| Crystal | Symmetry | Case | Method | Remark | Top optical phonon [cm⁻¹] | measured |
|---|---|---|---|---|---|---|
| BaZn$_{2}$GeAl | I4mm | - | DFT (PBEsol) | without LO-TO splitting | 277 | - |
| Sr$_{2}$Mg$_{2}$HfScAu$_{4}$ | C222 | on the lattice of Sr2Mg2HfScPt4 | PET-OMat-S (machine-learned potential) | without LO-TO splitting | 297 | - |
| Mg$_{6}$IrAg$_{2}$ | P$\bar{3}$m1 | - | DFT (PBEsol) | without LO-TO splitting | 298 | - |
| InGa$_{5}$Bi$_{6}$ | P3m1 | at 4 GPa | DFT (r2SCAN) | without LO-TO splitting | 203 | - |
| Be$_{2}$CuGaS$_{4}$ | I$\bar{4}$2m | - | DFT (PBEsol) | without LO-TO splitting | 561 | - |
| normal spinel Mg$_{2}$SnO$_{4}$ | Fd$\bar{3}$m | - | DFT (r2SCAN) | without LO-TO splitting | 728 | - |
| CaPd$_{2}$AsP$_{3}$ | Imm2 | -1.2% biaxial strain in the (001) plane | DFT (PBEsol) | without LO-TO splitting | 526 | - |
| CdZnSeTe | P3m1 | -3% biaxial strain in the (0001) plane | hybrid DFT (HSE06) | without LO-TO splitting | 227 | - |
| Sb2Se2Te | R-3m | -3% uniaxial strain along [11-20] | r2SCAN+D3(BJ) | without LO-TO splitting | 202 | - |
| Fe$_{6}$ZnSi | P4/mmm | on the lattice of Fe6SnSi | DFT (PBEsol) | without LO-TO splitting | 313 | - |
| ordered Al$_{0.25}$Sc$_{0.25}$In$_{0.5}$N | Cm | - | PET-OMAD-S (machine-learned potential) | without LO-TO splitting | 616 | - |
| TaV$_{2}$C | Cmcm | - | DFT (PBEsol) | without LO-TO splitting | 581 | - |
| VNiPt$_{2}$ | P4/mmm | - | DFT (r2SCAN) | without LO-TO splitting | 226 | - |
| Nb$_{2}$Co$_{3}$Al | Cmmm | - | DFT (PBEsol) | without LO-TO splitting | 388 | - |
| P | P2/m | +1% uniaxial strain along [010] | HSE06+D3(BJ) | without LO-TO splitting | 491 | unstrained P (orthorhombic A17 black phosphorus, Cmce): highest zone-centre phonon = 467 cm⁻¹ (Raman) |
| In3GaAs3Sb | Pmm2 | - | BEEF-vdW | without LO-TO splitting | 220 | - |
| NbVAu2 | P4/mmm | -1.5% biaxial strain in the (110) plane | DFT (r2SCAN) | without LO-TO splitting | 205 | - |
| 2H-SiC | P6$_{3}$mc | - | DFT (PBEsol) | without LO-TO splitting | 826 | SiC (3-layer polytype, F-43m): highest zone-centre phonon = 795 cm⁻¹ (Raman) |
| NbWSiC$_{3}$ | P3m1 | +1.6% biaxial strain in the (10-10) plane | PET-OMat-S (machine-learned potential) | without LO-TO splitting | 690 | - |
| LaAlGe | P$\bar{6}$m2 | - | DFT (LDA) | without LO-TO splitting | 349 | LaAlGe (body-centred tetragonal, I41md): highest zone-centre phonon = 353 cm⁻¹ (single crystal, 300 K, polarised Raman) |
| KCdSbCl6 | P312 | -3% biaxial strain in the (0001) plane, other dimensions held | optPBE-vdW | without LO-TO splitting | 253 | - |
| ordered ZnS$_{0.5}$Te$_{0.5}$ | P3m1 | +2% uniaxial strain along [11-20] | hybrid DFT (HSE06) | without LO-TO splitting | 324 | - |
| Mg2CaI6 | C2/m | - | PET-OMat-S+D3(BJ) (machine-learned potential) | without LO-TO splitting | 249 | - |
| Zn3CdSe4 | Amm2 | - | Stillinger-Weber (force field) | without LO-TO splitting | 373 | - |
| CoAg3C6N6 | P-31m | - | DFT (LDA) | doubtful: it relaxed to a cell whose proportions differ from the given one's by over 8%; without LO-TO splitting | 2256 | highest zone-centre phonon = 2205 cm⁻¹ (80 K, Raman spectroscopy) |
| Mg$_{3}$S$_{2}$Se | R3m | - | DFT (r2SCAN) | without LO-TO splitting | 372 | - |
| FePTe | P2$_{1}$/c | - | hybrid DFT (HSE06) | without LO-TO splitting | 442 | - |
| Hf$_{2}$TiTaN | P4/mmm | - | DFT (PBEsol) | without LO-TO splitting | 604 | - |
| rhombohedral BN | - | - | rev-vdW-DF2 | without LO-TO splitting | 1341 | highest zone-centre phonon = 1366 cm⁻¹ (rhombohedral, ABC stacking, powder, Raman spectroscopy) |
| RuB$_{2}$ | Pmmn | +2.25% shear strain between [001] and [100] | DFT (PBEsol) | without LO-TO splitting | 836 | - |
| rock-salt InTe | - | - | HISS | without LO-TO splitting | 75 | - |
| VMnIrNi | Pmmm | +2% uniaxial strain along [100] | DFT (r2SCAN) | doubtful; without LO-TO splitting | 277 | - |